Calculated properties

Q: What does r2SCAN+U give for MnCaSi2O6 (space group No. 5)?
A: The net magnetic moment is 0.00 μB/atom.

Q: What does r2SCAN give for Pb8MnO (space group No. 156)?
A: The formation energy is -0.31 eV/atom.

Task: estimate the r2SCAN result for pentasodium triphosphate (space group No. 15).
Answer: volume 13.1 Å³/atom
Experiment gives it a volume of 13.04 Å³/atom (diffraction).

Task: estimate the r2SCAN result for OsTi6As2 (space group No. 189).
Answer: density 7.15 g/cm³, cohesive energy 5.38 eV/atom and states at Fermi level 0.771 per eV per atom